Computed values

Formula	Space group	System	Theory	Remark	Result	lab value
Mg2YSbO6	R3	+1.2% shear strain between [0001] and [1-100]	LDA	-	calculated minimum direct band gap 3.752 eV	-
cubic AgRa2ReO6	#225	-	HSE06	-	calculated minimum direct band gap 2.535 eV	-
tetragonal Bi2O2Se	#139	-	HSE06	-	calculated minimum direct band gap 2.186 eV; harmonic average of the effective mass of holes over crystal directions 0.457 m_e	hole mass 2.41 m_e (single crystal, longitudinal, ARPES)
WMo2S6	-	two-dimensional (2D) nanosheet, in-plane strain: +3%, biaxial	HSE06	-	calculated minimum direct band gap 1.441 eV; harmonic average of the effective mass of holes over crystal directions 2.028 m_e; total energy per atom referenced to zero strain 29.10 meV/atom; mean in-plane stress (σxx + σyy)/2 (negative in compression) 5.092 N/m	-
triclinic Cu3AgHf2S4Se2	#1	-	LC-ωPBE	-	calculated minimum direct band gap 6.453 eV	-
monoclinic ordered MoS0.5Te0.75Se0.75	#6	-	r2SCAN+rVV10	-	calculated minimum direct band gap 1.156 eV	-
rhombohedral GeZrO3	#160	-	GW (G0W0@HSE06)	-	calculated minimum direct band gap 5.472 eV	-
rhombohedral CaSn4Se5	#166	sheared by +1.2% between the [0001] and [11-20] axes	AM05	doubtful: the gap is so narrow that the bands may be crossed or inverted	calculated minimum direct band gap 0.046 eV	-
hexagonal BiTeF	#186	-	HSE06+D3(BJ)	-	calculated minimum direct band gap 1.919 eV; harmonic average of the effective mass of holes over crystal directions 0.359 m_e	-
SrZnF4	I41/a	+1.5% biaxial strain in the (100) plane	GGA-PBEsol	-	calculated minimum direct band gap 5.071 eV	-
ordered SnSe0.5Te0.5	-	two-dimensional (2D) nanosheet, in-plane strain: -1%, biaxial	r²SCAN	-	calculated minimum direct band gap 1.098 eV	-
Cs2SnPbSe6	P1	+2% biaxial strain in the (001) plane	MN15	-	calculated minimum direct band gap 2.646 eV	-
orthorhombic Cs2PtTe2	#71	-	DD-r2SCANH	-	calculated minimum direct band gap 2.549 eV	-
monoclinic GeH4	#15	-	GW (G0W0@HSE06)	-	calculated minimum direct band gap 3.636 eV; optical transition energy (median) 7.434 eV	-
tetragonal NaLaTi2O6	#123	-	rev-vdW-DF2	-	calculated minimum direct band gap 2.156 eV	-
orthorhombic Cs4Au2PBi	#38	in the Cs4Ag2PBi lattice	r²SCAN	-	calculated minimum direct band gap 1.306 eV	-